Computed values

Calculations on Fe2Co3Cu3 (P4mm, no. 99) with LDA yield a magnetization M of 1.19 μB/atom.

With r2SCAN, we obtain for Sr2Co2O5 (Cc) a magnetization M of 0.00 μB/atom.

Experiment gives ScFe2 (P63/mmc) a net moment of 0.773 μB/atom (at 4 K, from magnetisation isotherms, on a powder). Calculations on C14 ScFe2 (FM state) with r2SCAN yield a magnetization M of 1.04 μB/atom.

With PBE+U, we obtain for Cd3Cr4O6F6 (I-43m, no. 217) a magnetization M of 0.63 μB/atom.

Calculations on CaMnO2 (C2/m, no. 12) ((001) biaxial strain, ε = -2.4%) with PBE+U yield a magnetization M of 0.00 μB/atom.

With r2SCAN, we obtain for AgCoMnO4 (Pnma, no. 62) a magnetization M of 0.14 μB/atom.

With PBE, we obtain for CuMn2BiTe4 (Cm, no. 8) ((010) biaxial strain, ε = +4.5%) a magnetization M of 1.23 μB/atom.

Calculations on an isolated sheet of CoCl2 (uniaxial ε = +4% along the shortest lattice translation) with PBE yield a magnetization M of 1.00 μB/atom.

With PBE, we obtain for PbCaV2O6 (P4/mmm) (remark: doubtful) a magnetization M of 0.07 μB/atom.

With PBE, we obtain for Nb2TiVO8 (Pmmm, no. 47) a magnetization M of 0.21 μB/atom.

With r2SCAN, we obtain for LiAgFeF4 (Pc) a magnetization M of 0.00 μB/atom.

Calculations on CrCoAs (P-62m, no. 189) with AM05 (remark: not the ground state) yield a magnetization M of 1.01 μB/atom.

Calculations on EuZnSi (Immm, no. 71) ((100) biaxial strain, ε = +1.6%) with LDA (VWN) yield a magnetization M of 2.32 μB/atom.

With PBE+U, we obtain for Y2CrNiO6 (P21/c) a magnetization M of 0.40 μB/atom.

With r2SCAN, we obtain for Co3Al (P-3m1) (-3% uniaxial strain along [11-20]) a magnetization M of 0.00 μB/atom.

With PBE, we obtain for RuCo2Ni (P3m1, no. 156) a magnetization M of 0.80 μB/atom.

Calculations on IrCo3 (P-6m2, no. 187) (biaxially strained by +2% in the (0001) plane, cell otherwise fixed) with PBEsol yield a magnetization M of 1.30 μB/atom.

Calculations on HfCoNiSi2 (P42/mmc, no. 131) with PBEsol yield a magnetization M of 0.07 μB/atom.

Calculations on Mn2HfTiO6 (R3, no. 146) with PBE+U yield a magnetization M of 0.00 μB/atom.

Calculations on VSn3S8 (P2/m) (-2.4% uniaxial strain along [010], other dimensions held) with PBEsol yield a magnetization M of 0.06 μB/atom.

Calculations on Li2FeP2S6 (P312, no. 149) with r2SCAN+rVV10 yield a magnetization M of 0.36 μB/atom.

With PBE, we obtain for Co2Li11 (I-43m, no. 217) (remark: not the ground state) a magnetization M of 0.15 μB/atom.

With LDA, we obtain for Fe2Pt3Ni3 (P-4m2, no. 115) a magnetization M of 1.14 μB/atom.

Calculations on Ag2ZnCrF7 (Imma, no. 74) with r2SCAN yield a magnetization M of 0.27 μB/atom.

Calculations on MnNiF4 (P-4m2, no. 115) with PBE+U yield a magnetization M of 0.00 μB/atom.

With LDA, we obtain for MnAl2O4 spinel (Fd-3m, no. 227) (remark: not the ground state) a magnetization M of 0.71 μB/atom.

With r2SCAN, we obtain for Cu2SiO4 (I-42m) (remark: not the ground state) a magnetization M of 0.29 μB/atom.

With PBE+U, we obtain for CaV2P4O14 (P-1, no. 2) a magnetization M of 0.19 μB/atom.

Calculations on ordered Co2Ge0.5Si0.5 (R-3m, no. 166) with PBE yield a magnetization M of 0.21 μB/atom.

Calculations on Pb4MnAs3O13 (R3m) with r2SCAN yield a magnetization M of 0.19 μB/atom.

Calculations on BaMnPbBi (Imm2) with r2SCAN yield a magnetization M of 0.02 μB/atom.

Calculations on PdCo2GeSi2 (P4mm, no. 99) (at a pressure of 4 GPa) with r2SCAN yield a magnetization M of 0.19 μB/atom.